Benchmark for Ba2ZnO3 (C2/c)

### Volume
| source | value | notes |
|---|---|---|
| measured | 17.36 Å³/atom | diffraction |
| rigid-ion Morse (force field) | 17.45 Å³/atom | calculated |
| GGA-PBE | 17.99 Å³/atom | calculated |
| r2SCAN0 | 17.21 Å³/atom | calculated |
| r2SCANh | 17.33 Å³/atom | calculated |
| the RPA on the volume (on r2SCAN's orbitals) | 17.39 Å³/atom | calculated |
| r2SCAN+rVV10 | 17.14 Å³/atom | calculated |
| GGA-PBEsol | 16.98 Å³/atom | calculated |
| HSE | 17.45 Å³/atom | calculated |
| r²SCAN | 17.41 Å³/atom | calculated |
| MACE-MPA-0 (machine-learned potential) | 18.33 Å³/atom | calculated |